{"formula": "cadmium metastannate", "sg": "R32", "case": "uniaxial strain ε = +1.5% along [1-100]", "xc": "HSE06@PBE", "theoretical minimum direct band gap [eV]": 2.092, "experiment": "unstrained CdSnO3 (Pnma): optical gap 3.0 eV (at an unstated temperature)"}
{"formula": "berthierite (FeSb2S4)", "case": "+2.4% (001) biaxial strain, out-of-plane dimension fixed", "xc": "PBE0", "theoretical minimum direct band gap [eV]": 2.642}
{"formula": "HgZn4S3Se2", "sg": "R3m", "xc": "HSE06", "theoretical minimum direct band gap [eV]": 1.232}
{"formula": "wurtzite boron nitride", "xc": "HSE06", "theoretical minimum direct band gap [eV]": 9.991, "experiment": "BN (hexagonal (layered), P63/mmc): smallest direct gap 6.42 eV (film, 300 K, photocurrent excitation spectroscopy)"}